First-principles data

At the PBEsol level, ordered Mg0.25Zn0.75S0.5Se0.25Te0.25 in Pm (remark: doubtful) shows an ε(0) of 10. According to PBEsol, the yttrium indium aluminum nitride YIn2AlN4 in I-4 has an ε(0) of 12. According to LDA, rock-salt strontium oxide (+0.8% isotropic strain within the (001) plane) has an ε(0) of 19. Experiment gives unstrained SrO (cubic, Fm-3m) a static permittivity of 13.3. According to r²SCAN, the magnesium yttrium niobium oxide Mg2YNbO6 in R3 has an ε(0) of 17. According to r²SCAN, BrCaCl5Li2Mg in P1 has an ε(0) of 9. According to PBEsol, LuScCu2O2Te2 in P4mm (remark: doubtful) has an ε(0) of 27. According to PBEsol, the radium strontium selenide RaSr2Se3 in P-3m1 (+1% isotropic strain within the (11-20) plane) has an ε(0) of 13. At the PBEsol level, LaAlSe2 in P21/m (remark: doubtful) shows an ε(0) of 31. According to r²SCAN, chalcopyrite lithium indium telluride in I-42d (+2.4% equibiaxial strain in (110), other strain components zero) has an ε(0) of 9. When unstrained LiInTe2 (tetragonal, I-42d) is measured, the static permittivity is 7.9. According to LDA, rutile germanium dioxide in P4_2/mnm ([110] axis strained by +2%, remaining dimensions unchanged) has an ε(0) of 14. When unstrained GeO2 (P42/mnm) is measured, the static permittivity is 14.5 (single crystal, in the basal plane, infrared reflectance). According to r²SCAN, the sodium indium gallium oxide Na3In2GaO6 in P-31m (uniaxial strain ε = -1% along [0001]) has an ε(0) of 11. According to PBEsol, Cd3PbS2Se2 in C2 (+4.5% shear deformation between [001] and [010]) has an ε(0) of 12. At the r²SCAN level, ordered BeZnSe0.5S1.5 in Cm shows an ε(0) of 8. At the PBEsol level, CsCuS in Cmcm shows an ε(0) of 6. At the PBEsol level, HfK2O6Te in Fm-3m shows an ε(0) of 17. According to r²SCAN, potassium trifluorostannate(II) (KSnF3) in P2_1/m has an ε(0) of 10. At the AM05 level, ordered Mg0.5Cd0.5O in R3m (P = 4 GPa) (remark: doubtful) shows an ε(0) of 8. According to r²SCAN, the sodium lanthanum indium iodide NaLaIn2I6 in R3 has an ε(0) of 13. According to r²SCAN+D3(BJ)-ATM, the magnesium beryllium selenide MgBeSe2 in I-42d has an ε(0) of 7. At the PBEsol level, the indium aluminum arsenide In3Al4As7 in R3m (remark: doubtful) shows an ε(0) of 14. According to PBEsol, Cd6S5Se in Pmm2 (remark: doubtful) has an ε(0) of 10. According to PBEsol, Cs3FO4Te in P-43m (+3% isotropic strain within the (111) plane) has an ε(0) of 10. According to PBEsol, Na2O4RbSb in I-42m has an ε(0) of 7. At the r²SCAN level, the cadmium yttrium selenide CdY4Se7 in Cm (at the lattice parameters of MgY4Se7) shows an ε(0) of 20.